- Ce2GdO3 in P-3m1, no. 164: SevenNet-0 (machine-learned potential) B_0 166 GPa
- pyrite-type platinum diantimonide in Pa-3, no. 205: DFT (PBE) B_0 102 GPa
- BN in P-6m2, started as P-6m2: r2SCAN+rVV10 B_0 149 GPa [expt.: BN (zinc blende, F-43m): bulk modulus 395 GPa (single crystal, 295 K, x-ray diffraction in diamond anvil cell)]
- In3GaN4 in R3m, no. 160: GFN1-xTB (tight binding) B_0 81 GPa